DFT results

Calculations on Ge2Si5 (Cm, No. 8) with Tersoff (force field) yield a volume per atom of 20.7 Å^3/atom.
Calculations on V3B4 (Immm, No. 71) with DFT-r2SCAN yield a volume per atom of 8.5 Å^3/atom. As measured, it has a volume of 8.62 Å³/atom (295 K, diffraction).